| Compound | Space group | Case | experiment | Theory | Remark | Result |
|---|---|---|---|---|---|---|
| Al2NbMo | P4/mmm | on the lattice of TiNbAl2 | - | r²SCAN | doubtful | mean Fermi velocity ⟨vF⟩ 5.143 10⁵ m/s |
| TiTaWRh | F-43m | - | - | PBEsol | - | mean Fermi velocity ⟨vF⟩ 3.849 10⁵ m/s; direction-averaged Drude plasma frequency 3.425 eV; ρ0λ averaged over transport directions 19.87 10⁻¹⁶ Ω m² |
| hexagonal close-packed barium | - | started as hcp | Ba (Im-3m): longitudinal speed of sound = 2.16 km/s, Debye temperature = 110 K (compiled low-temperature limit); Ba (W type (bcc), Im-3m): transverse speed of sound = 1160 m/s; Ba (bcc, Im-3m): Poisson's ratio = 0.28 (polycrystal, derived from measured elastic moduli) | PBEsol | doubtful | mean Fermi velocity ⟨vF⟩ 2.540 10⁵ m/s; isotropic Poisson ratio (VRH) 0.290; polycrystalline longitudinal sound velocity 1.885 km/s; speed of sound (shear waves, polycrystal) 1.025 km/s; elastic-constant Debye temperature TD 88.13 K |
| Nb2MoZn | P4/mmm | -2.25% uniaxial strain along [110], other dimensions held | - | PBEsol+SOC | doubtful | mean Fermi velocity ⟨vF⟩ 4.139 10⁵ m/s |
| hcp cadmium | P63/mmc | -2.25% uniaxial strain along [11-20], other dimensions held | - | HSE06 | doubtful | mean Fermi velocity ⟨vF⟩ 12.84 10⁵ m/s |
| SnCu3 | I4/mmm | - | - | HSE12 | doubtful | mean Fermi velocity ⟨vF⟩ 12.18 10⁵ m/s |
| MoGeO2 | R-3m | - | - | LDA | - | mean Fermi velocity ⟨vF⟩ 6.210 10⁵ m/s |
| IrSr2 | Fm-3m | - | - | r²SCAN | - | mean Fermi velocity ⟨vF⟩ 3.569 10⁵ m/s; direction-averaged Drude plasma frequency 3.418 eV; ρ0λ averaged over transport directions 16.18 10⁻¹⁶ Ω m² |
| GaRuAg | Pmmm | - | - | SOGGA | doubtful | mean Fermi velocity ⟨vF⟩ 5.131 10⁵ m/s |
| ordered AgSi0.5Sn0.5 | P4/mmm | on the lattice of Ag2GaSn | - | SCAN+rVV10 | doubtful | mean Fermi velocity ⟨vF⟩ 11.26 10⁵ m/s |
| GaMo2Ti | P4/mmm | - | - | r²SCAN-L | doubtful | mean Fermi velocity ⟨vF⟩ 5.028 10⁵ m/s |
| Zn2AgRu | P4/mmm | on the lattice of RuCuZn2 | - | r²SCAN+SOC | doubtful | mean Fermi velocity ⟨vF⟩ 5.664 10⁵ m/s |
| SnAu2Mg | P4/mmm | - | - | rev-vdW-DF2 | doubtful | mean Fermi velocity ⟨vF⟩ 11.35 10⁵ m/s |
| AuPAs | P3m1 | - | - | rMS-RPBEl | doubtful | mean Fermi velocity ⟨vF⟩ 10.00 10⁵ m/s |
| L10 CuAu | P4/mmm | -2.4% uniaxial strain along [001] | - | N12 | doubtful | mean Fermi velocity ⟨vF⟩ 9.963 10⁵ m/s |
| Ga2AgGe | P4/mmm | - | - | HSE06 | doubtful | mean Fermi velocity ⟨vF⟩ 10.42 10⁵ m/s |